First-principles data

Crystal  Space group  Case  Method  Remark  Result  expt.
CsPS₃  No. 71  neutral vacancy on the S sublattice (V_S) (5-fold site), 40-atom supercell, referenced to the pure elements  LDA  doubtful: it includes the strain energy of another functional's geometry  defect formation energy 1.12 eV  -
Sr₄PSbICl  No. 10  -  HSE06  -  energy of formation -1.60 eV per atom  -
La₆IrCo  No. 148  (101̄0)-oriented surface, slab thickness = 7.8 Å  vdW-DF-C09  -  work function 1.75 eV  -
Y2IrSi  Amm2  (010) surface, 8.3 Å film  optB88-vdW  -  work function 3.02 eV  -
HfPt₂Pb  No. 123  -  rSCAN  doubtful: it includes the strain energy of another functional's geometry  energy of mixing from Hf3Pb and Pt3Pb in the Pm-3m structure -358.1 meV/atom  -
BeB₂C₂  No. 59  neutral B-on-C antisite defect (B_C) (site 1 of 3), 40-atom supercell, referenced to the pure elements  HSE06  doubtful: it includes the strain energy of another functional's geometry  defect formation energy 2.98 eV  -
U₃ReO₁₂  No. 229  -  PBEsol  -  density 6.820 g/cm³; mean distance to the nearest neighbour 1.969 Å; lattice constant a 8.102 Å; mean distance from U to its 6 nearest neighbours 2.069 Å; mean distance from Re to its 6 nearest neighbours 1.895 Å  -
L21 UNi₂In  -  (1 1 0)-oriented surface, slab thickness = 9.0 Å  LDA  -  surface energy 1.63 J/m²  -
alpha-SnO  P4/nmm  sheet, 1 layer  rev-vdW-DF2  -  energy of formation -1.36 eV per atom  -
Mg₂BeCdS₄  No. 160  neutral Mg-on-Be antisite defect (Mg_Be) (site 1 of 2), cell size N_atoms = 64  HSE06  -  mean outward shift of the defect site's first shell of neighbours 0.200 Å; largest shift of a host atom 0.205 Å  -
CrPt₁₂Sn₃  No. 123  Ir at the Pt position (Ir_Pt) (site 2 of 5), 1 out of 24  OFR2  -  density of states within about 0.4 eV of the Fermi level 0.674 states/eV per atom; spin polarisation near the Fermi level 36.00 %; net spin moment of the cell 5.682 μB; largest spin moment on one atom 2.963 μB  -
In₈P₃As₅  No. 156  neutral vacancy on the As sublattice (V_As) (site 2 of 5), cell size N_atoms = 48  HSE06  doubtful  net spin moment of the cell 1 μB  -
Sr₂Ag₂PBi  No. 156  -  PET-OMAD-S (machine-learned potential)  -  lowest optical phonon at the zone centre (negative if imaginary) 32.98 cm⁻¹  -
BaMg2AuSi  I4mm  (100) surface, 6.8 Å film  r2SCAN  -  surface energy 0.95 J/m²  -
zinc germanium nitride  No. 160  (112̄0)-oriented surface, slab thickness = 9.6 Å  LDA  -  electron affinity 5.28 eV  -
MgScGa  No. 62  (1 0 0)-oriented surface, slab thickness = 13.0 Å  r2SCAN  -  surface energy 1.35 J/m²  -
HgAsP  No. 160  -  r2SCAN  -  lowest optical phonon at the zone centre (negative if imaginary) 18.55 cm⁻¹  -
SrB2MnO6  R-3  -  HSE06  -  theoretical widest gap near the Fermi level 3.567 eV; theoretical gap between filled and empty levels 3.567 eV; largest spin moment on one atom 2.972 μB  -
hexagonal BaBr2  P-62m  -  r2SCAN  -  volume 34.2 Å³ per atom  BaBr2 (Pnma): volume = 33.90 Å³/atom (diffraction)
Be₂ZnCdSTe₃  No. 5  -  MACE-MPA-0 (machine-learned potential)  -  energy of formation -0.46 eV per atom  -
In3Ga2As3Sb2  Imm2  (100) surface, 6.5 Å film  HSE06  -  electron affinity 4.39 eV  -
Bi3SbO6  Pc  -  evGW@r2SCAN  -  theoretical band gap 2.99 eV  -
MnBiS₂Cl  No. 62  (0 1 0)-oriented surface, slab thickness = 7.7 Å  TASK  not the ground state  largest spin moment on one atom 4.594 μB  -
tellurium trioxide  No. 12  two-dimensional crystal, layer number N = 1  PET-MAD-S 1.6+D3(BJ) (machine-learned potential)  -  cleavage energy 0.21 J/m²  -
ZrGe3O8  P2  -  LDA  -  theoretical band gap 2.71 eV  -
Ba₂CdTeO₆  No. 225  (1 1 0)-oriented surface, slab thickness = 11.8 Å  r2SCAN  -  surface energy 1.12 J/m²  -
ZrMoSi  No. 62  W at the Mo position (W_Mo), 12.5% W doping  MS-B86bl  -  density of states within about 0.4 eV of the Fermi level 0.442 states/eV per atom  -
InPS2Se2  C2  -  PBEsol  -  mean electron mass 0.86 electron masses  -
potassium hexabromoiridate(IV)  No. 225  neutral vacancy on the Ir sublattice (V_Ir), cell size N_atoms = 36  HSE06  -  density of states within about 0.4 eV of the Fermi level 0.883 states/eV per atom  -
Mg₆LaCu₂  No. 123  -  r2SCAN  -  lattice constant a 4.316 Å; lattice constant c 10.51 Å  -
CdZn₃S₂Se₂  No. 115  neutral interstitial Cd (Cdᵢ), 32-atom supercell, referenced to the pure elements  r2SCAN+rVV10+SOC  doubtful: it includes the strain energy of another functional's geometry  defect formation energy 3.31 eV  -
CdPtRh₂O₆  No. 65  neutral Pt-on-Rh antisite defect (Pt_Rh), 30-atom supercell, referenced to the pure elements  r2SCAN  -  defect formation energy 0.52 eV  -